{"compound": "Ir₂PtNiAl₂", "space_group": "P4mm", "system": "at the lattice parameters of Co₂PtNiAl₂", "method": "DFT (PBEsol)", "calculated bandgap energy [eV]": 0.00}
{"compound": "Sb₂S₂Te", "space_group": "R-3m", "system": "+1.5% (0001) biaxial strain, out-of-plane dimension fixed", "method": "PBEsol+D3", "calculated bandgap energy [eV]": 0.35}
{"compound": "ordered CaMgSe₁.₅S₀.₅", "space_group": "Amm2", "method": "hybrid DFT (HSE06)", "calculated bandgap energy [eV]": 3.31}
{"compound": "Ga₂AlN₃", "space_group": "I-4m2", "method": "mBJ", "calculated bandgap energy [eV]": 3.54, "experiment": "Ga2AlN3 (alloy, P63mc): band gap 4.09 eV (film, photoluminescence peak)"}
{"compound": "YVO4", "space_group": "I41/amd", "system": "+4.5% shear strain between [001] and [100]", "method": "hybrid DFT (HSE06)", "calculated bandgap energy [eV]": 4.57, "experiment": "unstrained YVO4 (I41/amd): optical gap 4.0 eV (absorption edge, approximate)"}
{"compound": "hcp cobalt", "method": "HSEsol", "calculated bandgap energy [eV]": 0.00, "experiment": "band gap 0 eV (a metal, no gap)"}
{"compound": "Ca₂Y₄PtAu₅", "space_group": "I4/mmm", "method": "DFT (r2SCAN)", "calculated bandgap energy [eV]": 0.00}
{"compound": "Al4BAs5", "space_group": "R3m", "method": "revPBE0", "calculated bandgap energy [eV]": 1.81}
{"compound": "LaHfCu₂", "space_group": "P4/mmm", "method": "HISS", "calculated bandgap energy [eV]": 0.00}
{"compound": "Ru₆ZnSi", "space_group": "P4/mmm", "system": "at the lattice parameters of Fe₆ZnSi", "method": "hybrid DFT (HSE06)", "calculated bandgap energy [eV]": 0.00}
{"compound": "ordered Zr₀.₇₅Ti₀.₂₅Te₂", "space_group": "R-3m", "method": "HISS+SOC", "calculated bandgap energy [eV]": 0.00}
{"compound": "ordered Mg₀.₅Cd₀.₂₅Zn₀.₂₅Se", "space_group": "R3m", "method": "B1WC", "calculated bandgap energy [eV]": 1.15}
{"compound": "Al2Ga2PAs2Sb", "space_group": "P1", "method": "hybrid DFT (HSE06)", "calculated bandgap energy [eV]": 1.60}
{"compound": "InB₄P₄Sb", "space_group": "I-4", "method": "hybrid DFT (HSE06)", "calculated bandgap energy [eV]": 1.71}
{"compound": "tantalum tetratelluride", "space_group": "P4/mcc", "system": "uniaxially strained by +1.6% along [001], zero transverse strain", "method": "HISS+SOC", "calculated bandgap energy [eV]": 0.00, "experiment": "unstrained TaTe4 (P4/mcc): band gap 0 eV (metallic, no gap)"}
{"compound": "aluminum diboride", "space_group": "P6/mmm", "system": "-0.5% uniaxial deformation along [0001]", "method": "DFT-LDA", "calculated bandgap energy [eV]": 0.00}
{"compound": "ordered Cd₀.₅Mg₀.₅S₀.₇₅Se₀.₂₅", "space_group": "Pmm2", "method": "r2SCAN+SOC", "calculated bandgap energy [eV]": 2.27}
{"compound": "zinc", "space_group": "Fm-3m", "method": "DFT (r2SCAN)", "calculated bandgap energy [eV]": 0.00, "experiment": "Zn (P63/mmc): band gap 0 eV (a metal, no gap)"}
{"compound": "NiCuPb2", "space_group": "P-3m1", "method": "DFT (r2SCAN)", "calculated bandgap energy [eV]": 0.00}
{"compound": "AlBiSe", "space_group": "P21/m", "method": "r2SCAN+D3(BJ)", "calculated bandgap energy [eV]": 0.73}
{"compound": "platinum(II) sulfide", "space_group": "P4₂/mmc", "system": "-3% biaxial strain parallel to (100)", "method": "DFT (r2SCAN)", "calculated bandgap energy [eV]": 0.69, "experiment": "PtS (tetragonal, B17, P42/mmc): band gap 0.64 eV (polycrystal, thermal gap, p-type)"}
{"compound": "ordered In₀.₂Al₀.₈As₀.₄Sb₀.₆", "space_group": "Cm", "system": "+1% uniaxial deformation along [010]", "method": "hybrid DFT (HSE06)", "calculated bandgap energy [eV]": 1.48}
{"compound": "ordered Hf₀.₂Ti₀.₈S₀.₆Se₁.₄", "space_group": "P3m1", "method": "PBEsol+DMFT", "calculated bandgap energy [eV]": 0.00}
{"compound": "Cd5ZnSe2S2Te2", "space_group": "Cm", "method": "hybrid DFT (HSE06)", "calculated bandgap energy [eV]": 1.39}
{"compound": "InBNP", "space_group": "P3m1", "system": "at 7.5 GPa", "method": "hybrid DFT (HSE06)", "calculated bandgap energy [eV]": 0.84}
{"compound": "MgAg₂PbS₄", "space_group": "P-42m", "method": "DFT-LDA", "calculated bandgap energy [eV]": 0.00}
{"compound": "MoV₂S₆", "space_group": "R-3", "method": "HSEsol", "calculated bandgap energy [eV]": 0.00}
{"compound": "HfTaTi₄", "space_group": "C2/m", "method": "hybrid DFT (HSE06)", "calculated bandgap energy [eV]": 0.00}
{"compound": "KLiSe", "space_group": "P-6m2", "method": "GW (G0W0 from HSE06)", "calculated bandgap energy [eV]": 4.18}
{"compound": "FrK₃Cl₄", "space_group": "Cmmm", "method": "HISS+SOC", "calculated bandgap energy [eV]": 6.47}
{"compound": "Li₄SrSb₂", "space_group": "R-3m", "method": "hybrid DFT (HSE06)", "calculated bandgap energy [eV]": 1.16}
{"compound": "Nb₃Mo₃NiAl", "space_group": "Pmm2", "method": "HISS", "calculated bandgap energy [eV]": 0.00}